DFT results

At the DFT (PBEsol) level, zinc tin diarsenide in I-42d (keeping the ZnGeAs2 lattice) shows a theoretical band gap of 0.35 eV. As measured, unstrained ZnSnAs2 (I-42d) has a band gap of 0.7 eV (polycrystal, thermal gap from Arrhenius slope of high-temperature conductivity).

At the PBE+D3(BJ) level, CuYCl4 in P2/m (remark: without LO-TO splitting) shows a highest-frequency Γ mode without LO–TO splitting of 274 cm^-1.

According to PBE0@PBE, BaSrZr2O6 in P4/mmm (-0.75% biaxial strain in the (001) plane) has a theoretical band gap of 5.77 eV.

According to DFT (PBEsol), a free-standing 2D crystal of digallium tritelluride has an electron work function of 5.12 eV.

According to DFT (PBE), Sc3Fe2Si3 in Cmcm has a ΔEf of -0.75 eV atom⁻¹.

At the DFT (PBEsol) level, infinite-layer CaFeO2 in P4/mmm (remark: doubtful) shows a cell length a of 3.788 angstrom. Experimentally, CaFeO2 (P4/mmm) has a = 3.891, c = 3.354 Å (diffraction).

According to DFT (PBEsol), 2H-indium(III) arsenide has a mean nearest-neighbour distance of 2.630 angstrom, a cell length a of 4.289 angstrom, a cell parameter along the c axis of 7.048 angstrom and an average nearest-neighbor distance at the 4-coordinate In site of 2.632 angstrom. Experiment gives it a = 4.274 Å (wurtzite).

According to MACE-MPA-0 (machine-learned potential), Ga2CO in P-6m2 has a ΔEf of -0.32 eV atom⁻¹.

According to DFT-LDA, CrCuSeTe in P3m1 has an electronic density of states near the Fermi level (within about 0.2 eV) of 0.258 states/eV per atom, an average vF of 3.402 10⁵ m/s, a DOS spin polarization near EF of 66.30 % and a largest single-site spin moment (m_max) of 3.212 Bohr magnetons.

At the HSE06 hybrid DFT level, a free-standing 2D crystal of CaH2O2 shows a conduction band minimum below the vacuum level of 1.03 eV.

According to LAK, Ba3Ga3Si2VO14 in P321 (remark: doubtful) has a mh* (harmonic average over directions) of 3.210 mₑ.

According to DFT-LDA, WC-type vanadium mononitride (at a pressure of 9 GPa) (remark: doubtful: it includes the strain energy of another functional's geometry) has an enthalpy referenced to the rock salt (B1) polymorph of -196.6 meV per atom.

At the DFT (PBEsol) level, Si5CGe4 in R3m (-2% uniaxial strain parallel to [0001]) shows an electronic density of states near the Fermi level (within about 0.2 eV) of 0.097 states/eV per atom, an elastic strain energy of 4.655 meV per atom and an applied uniaxial stress (σ > 0 for tension) of -3.912 GPa.

At the PET-OMAD-S (machine-learned potential) level, Tl4C2TeSe in R3m shows a mean atomic volume of 25.0 Å³ per atom.

According to HSE06@PBE, caesium magnesium fluoride in Pm-3m has a theoretical lowest direct bandgap of 8.797 eV.

At the PET-OMAD-S (machine-learned potential) level, half-Heusler NbCoSb shows a lowest zone-centre optic mode frequency (negative when imaginary) of 191.9 cm^-1.